Simulation summary

Au2Ag3Zn3 in P4mm by DFT-PBEsol → formation energy from the elements -0.1 eV atom⁻¹
W4CoAl7 in Imm2 by MACE-MPA-0 (machine-learned potential) → lowest Γ-point phonon frequency excluding acoustic modes (imaginary reported as negative) 44.76 cm^-1
CdHgSeTe in P3m1, (0001) biaxial strain, ε = -3% by TPSS → energy relative to the unstrained structure 12.98 meV per atom, mean in-plane stress (negative in compression) -2.114 GPa
Co in Fm-3m by DFT (LDA) → volume per atom 10 Å^3/atom [measured: volume 11.13 Å³/atom (291 K, diffraction)]